[PBEsol] tetragonal cobalt platinum silicide CoPtSi₂ (space group P4/mmm): volume = 12 Å³/atom
[r2SCAN] ZrSi2-type HfGe₂, -0.5% isotropic strain within the (001) plane: volume = 18 Å³/atom; vs observed: unstrained HfGe2 (Cmcm): volume 18.03 Å³/atom (diffraction)
[PBEsol] ScInN2 (space group C2/m) (remark: doubtful): mean electron effective mass = 0.41 m_e
[PET-OMat-S (machine-learned potential)] Fe2CoPd3Ni2 (space group Amm2): bulk modulus = 156 GPa